Simulation summary

rhombohedral Hf5Bi2N3 (R-3m) by vdW-DF2 -> mean density of states in a window of roughly ±0.2 eV centred on EF 0.533 states/eV per atom
rhombohedral KCd2Ge2As3 (R-3m) by MACE-MPA-0 (machine-learned potential) -> E_f -0.05 eV atom⁻¹
orthorhombic Pb2SnS3 (Amm2), -1.5% axial strain along [001] at fixed cross-section by DFT (r2SCAN) -> calculated direct gap Eg,dir 0.971 eV
cubic LaZn2In (Fm-3m) by hybrid DFT (HSE06) -> calculated electronic band gap 0.00 eV
monoclinic Pt5PdS12 (C2/m), under uniaxial strain of -0.8% in the [100] direction by rev-vdW-DF2 -> calculated direct gap Eg,dir 0.655 eV
orthorhombic Ti5Al3 (Cmmm) by EAM (force field) -> mean atomic volume 17.6 Å3/atom
hexagonal TlGaSSe (P63mc), under uniaxial strain of +2.4% in the [11-20] direction by HSE06+D3 -> calculated electronic band gap 0.83 eV
trigonal Li2HfF6 (P-31m), 6 GPa by vdW-DF3-opt2 -> mean atomic volume 10.2 Å3/atom [experimental value: Li2HfF6 (P-31m) at ambient pressure: volume = 11.06 Å³/atom (293 K, diffraction)]
tetragonal CoNi5 (P4/mmm), +1.5% isotropic strain within the (001) plane by optB86b-vdW -> magnetic moment per atom 0.77 μ_B/atom
scheelite-type KTcO4, +1.6% isotropic strain within the (001) plane by PET-OMat-S (machine-learned potential) -> mean atomic volume 18.4 Å3/atom [experimental value: unstrained KTcO4 (I41/a): volume = 16.99 Å³/atom (diffraction)]
tetragonal Hf4ZrC4 (I4/m) by N12 -> mean density of states in a window of roughly ±0.2 eV centred on EF 0.248 states/eV per atom
triclinic In2PbS5 (P1), lattice parameters set to In2SnS5 values by DFT (r2SCAN) -> calculated electronic band gap 1.10 eV